GeSi8C in Cm | r2SCAN | average volume per atom: 18.1 Å3/atom
COSe in R3m, at 4 GPa | LDA | average volume per atom: 16.2 Å3/atom
CBrF3 in Cmc21 | HSE06+D3 | average volume per atom: 18.7 Å3/atom [experiment: CBrF3 (P21/c): volume = 17.63 Å³/atom (2 K, diffraction)]
URhGa5 in P4/mmm | HSE06 | average volume per atom: 17.8 Å3/atom
C2H8MgN2O4Te2 in P2_1/c, at 8 GPa | HSE06+D3 | average volume per atom: 10.7 Å3/atom
Zn2CrO4 in C2/c | r2SCAN | average volume per atom: 14.2 Å3/atom
WCo5 in Cmmm | PET-OMat-S (machine-learned potential) | average volume per atom: 11.4 Å3/atom
Hg5Se4Te in P3m1, -1.5% uniaxial deformation along [0001] | r2SCAN | average volume per atom: 30.7 Å3/atom
C16H8F6O6S2 in P-1, at 3 GPa | HSE06+D3 | average volume per atom: 9.8 Å3/atom [experiment: C16H8F6O6S2 (P-1) at ambient pressure: volume = 11.34 Å³/atom (100 K, diffraction)]
MgZnO2 in Cm | PBEsol+D3 | average volume per atom: 11.8 Å3/atom
Mg2C in Fm-3m, -2.25% biaxial strain in the (001) plane | r2SCAN | average volume per atom: 12.6 Å3/atom
ZrAgSn in P-62m | r2SCAN | average volume per atom: 20.7 Å3/atom
Pb3S2Te in P-3m1, P3m1 configuration, 17% heteroatomic pairs | r2SCAN | average volume per atom: 29.2 Å3/atom
Cd2ZnS3 in P3m1 | MACE-MPA-0 (machine-learned potential) | average volume per atom: 24.2 Å3/atom
Nb2Sn3Ge in Fdd2, +2.4% uniaxial deformation along [001] | PBEsol | average volume per atom: 21.0 Å3/atom
Hf2CoN2 in I4/mmm | r2SCAN | average volume per atom: 11.6 Å3/atom